First-principles data

Calculations on ordered Mg₀.₅Cd₀.₂₅Zn₀.₂₅O (space group I4̄2m) with PET-OMat-S (machine-learned potential) yield a lowest ω_opt(Γ) (< 0 if imaginary) of 124.2 cm^-1.
Calculations on In4GaP3As2 (space group R3m) (-1.5% uniaxial strain along [11-20]) with DFT-PBEsol yield a lowest ω_opt(Γ) (< 0 if imaginary) of 32.60 cm^-1.
Calculations on Cu2ZnSnS4 (space group P-42m) (-1.2% biaxial strain in the (001) plane) with DFT-HSE06 yield a theoretical energy gap of 1.17 eV.
Calculations on Ir1 Rb1 S2 (space group R3̄m) (on the lattice of KIrS2) with DD-RSH-CAM yield a theoretical Eg (direct) of 2.872 eV.
With HSE06+BSE, we obtain for thortveitite-type Sc₂Ge₂O₇ (space group C2/m) a binding energy of the first direct exciton of 0.922 eV, a lowest optically allowed excitonic transition energy of 5.498 eV and a real part of the complex refractive index at 589 nm with excitonic effects of 1.955. In experiments on it, the refractive index is 1.847.
With DFT-PBEsol, we obtain for ordered Cd₀.₂₅Mg₀.₇₅S₀.₅Te₀.₅ (space group Pm) a bulk modulus B of 45 GPa.
Calculations on Ag1 Au1 Zn2 Zr2 (space group P6̄m2) (at 7.5 GPa) with DFT (LDA) yield a theoretical energy gap of 0.00 eV.
With MACE-MPA-0 (machine-learned potential), we obtain for Nb4 W1 (space group I4/m) (+1.5% biaxial strain in the (001) plane) a lowest ω_opt(Γ) (< 0 if imaginary) of 128.3 cm^-1.
With PBEsol+SOC, we obtain for H1 Li1 Pr2 S3 (space group Immm) a magnetization M of 0.56 μ_B/atom.
Calculations on ordered Mo₀.₂₅W₀.₇₅O₃ (space group Pm) with MVS yield an effective mass of electrons of 0.44 mₑ.
Calculations on chalcopyrite CuGaSe₂ (at 2 GPa) with DFT-r2SCAN yield a mean atomic volume of 21.3 Å³ per atom. In the lab, CuGaSe2 (I-42d) at ambient pressure shows a volume of 21.76 Å³/atom (293 K, diffraction).
Calculations on As1 Sc1 Se3 (space group P2₁/m) with WC yield a mean atomic volume of 23.8 Å³ per atom.
Calculations on Ba1 F1 Se2 Y1 (space group P4/mmm) (-2% biaxial strain in the (001) plane) with DFT-r2SCAN (remark: without LO-TO splitting) yield a highest-frequency Γ mode without LO–TO splitting of 415 cm^-1.
With DFT-HSE06, we obtain for NaCuS (space group P63/mmc) a theoretical energy gap of 1.56 eV.
With MACE-MPA-0 (machine-learned potential), we obtain for fluorite-type PtAl₂ an E_form of -0.90 eV atom⁻¹. As measured, it has a formation enthalpy of -252 kJ/mol, or -0.8706 eV/atom (quoted from the de Boer and Pretorius compilations).
Calculations on F6 Sr1 Te1 (space group C2/m) with DFT-PBEsol yield a unit cell dimension a of 10.96 Å, a lattice parameter b of 6.339 Å, a lattice parameter c of 6.325 Å, a calculated density of 3.048 g/cm³, an average distance from each atom to its closest neighbor of 2.120 Å and an angle β between the conventional lattice vectors a and c of 125.3 °.
With PET-OMat-S (machine-learned potential), we obtain for Br2 Cl1 Ga1 Rb1 (space group P1̄) a mean atomic volume of 38.6 Å³ per atom.
With DFT-HSE06, we obtain for ordered In₀.₂₅Ga₀.₅Al₀.₂₅Sb (space group P4̄2m) (-1% biaxial strain in the (001) plane) a theoretical energy gap of 0.83 eV.
Calculations on Ba2 Br1 N1 (space group R3̄m) with DFT-PBEsol yield a lowest ω_opt(Γ) (< 0 if imaginary) of 58.07 cm^-1.
With DFT-PBEsol, we obtain for Cs2 Sn1 Sr1 Te4 (space group I4̄2m) an effective mass of electrons of 0.40 mₑ.
With DFT-PBEsol, we obtain for Ir1 V7 (space group I4/mmm) (remark: without LO-TO splitting) a highest-frequency Γ mode without LO–TO splitting of 318 cm^-1.
With DFT (LDA), we obtain for Bi1 Ga1 O4 (space group Cmmm) an E_form of -1.35 eV atom⁻¹.
Calculations on Al1 Bi3 Ga4 P2 (space group R3m) with SevenNet-0 (machine-learned potential) yield a c44 of 13.91 GPa, a Poisson's ratio (Hill) of 0.356, an isotropic aggregate VP of 3.115 km/s, a vt (polycrystal) of 1.473 km/s and a θD^el of 163.3 K.
With r2SCAN+D3(BJ), we obtain for 4H-SnS₂ a mean atomic volume of 23.0 Å³ per atom.